Simulation summary

| Crystal | Space group | Functional | Average volume per atom [Å^3/atom] | experiment |
|---|---|---|---|---|
| Sr2Zr7O16 | R-3 | HSE | 13 | - |
| Hf2CoIn | No. 123 | GGA-PBEsol | 18 | - |
| Pd3Ag4 | R-3m | r²SCAN | 16 | - |
| Pb3V2O8 | No. 166 | HSE | 15 | volume = 16.27 Å³/atom (diffraction) |
| Zn2WO4 | No. 44 | r²SCAN | 11 | - |
| PtSbTe | P213 | r²SCAN | 24 | - |
| RaP8 | No. 2 | r²SCAN | 23 | - |
| trirutile-type Li2MoF6 | - | r2SCAN+U | 11 | volume = 11.21 Å³/atom (diffraction) |
| Sc3CdN | No. 221 | r²SCAN | 18 | - |
| Cu3HfTe4 | No. 26 | rev-vdW-DF2 | 24 | - |
| Fe4Ni3 | P-1 | r²SCAN | 11 | - |
| Pd6SnSb | No. 123 | r²SCAN | 16 | - |
| HgSnS | No. 11 | HSE | 30 | - |
| AgSn2As3 | No. 9 | r2SCAN+rVV10 | 27 | - |
| Zr3CuO | No. 63 | r²SCAN | 16 | - |
| Zr6ZnSn | Pm-3 | r²SCAN | 22 | - |
| GaAsS3 | No. 36 | HSE06+D3 | 19 | - |
| ScNbN2 | P63/mmc | r²SCAN | 11 | - |
| Ba2NpMoO6 | I4/m | r2SCAN+U | 15 | - |
| HfCuAu | No. 129 | r²SCAN | 17 | - |
| YbC6 | No. 194 | r²SCAN | 10 | - |
| Nb6MoRu | No. 166 | r2SCAN+rVV10 | 17 | - |
| Cs4V2O7 | C2/m | r2SCAN+rVV10 | 21 | - |
| Sr2Au2Sn | P4/mbm | r2SCAN+rVV10 | 27 | - |
| Y2GaTe | No. 63 | r²SCAN | 27 | - |
| HfMoO4 | No. 12 | GGA-PBEsol | 11 | - |
| BaCu3Se3 | Pm-3n | r²SCAN | 22 | - |
| ferberite (FeWO4) | No. 13 | r2SCAN+U+rVV10 | 11 | volume = 11.26 Å³/atom (diffraction) |
| BiSb3Se6 | No. 160 | HSE06+D3 | 26 | - |
| Ba3Ge2Si2 | Immm | r²SCAN | 29 | - |
| TlY2CuS4 | No. 63 | HSE | 23 | - |
| MgCoNi | No. 38 | r²SCAN | 13 | - |